Simulation summary

rhombohedral Bi2Te3 (bismuth telluride) (space group R3m), two-dimensional crystal, 2 layers by HSE06+D3 => calculated band gap 1.0 eV [experiment: Bi2Te3 (R-3m): band gap = 0.5 eV (film, 1 layer, In situ ARPES)]
tetragonal Mg3Ir2Ag intermetallic (space group P4/mmm), (110) surface, 9.0 Å film by PBEsol => E_vac − E_F 4.1 eV